Computed values

compound  space group  system  theory  remark  result  lab value
ReSTe  P63mc  two-dimensional crystal, 4-layer slab  PBE+D3(BJ)  -  average nearest-neighbor distance 2.502 Å; thickness excluding van der Waals radii 23.31 Å; mean spacing of neighbouring layers 6.591 Å  -
ZrTiSi2(010) surface  P21/m  slab thickness = 3.7 Å  DFT-PBE  -  D(E) averaged from about 0.2 eV below to about 0.2 eV above E_F 0.717 states/eV per atom  -
MoPO5  P4/n  -  DFT-r2SCAN  -  largest on-site spin moment 0.868 μB  -
KMnP  P4/nmm  -1.5% biaxial strain in the (001) plane  DFT-r2SCAN  not the ground state  D(E) averaged from about 0.4 eV below to about 0.4 eV above E_F 0.587 states/eV per atom; spin polarisation of the electronic states near the Fermi level -20.96 %; largest on-site spin moment 2.261 μB  unstrained KMnP (P4/nmm): ordered moment = 3.96 μB (powder, for Mn, 12 K, neutron diffraction)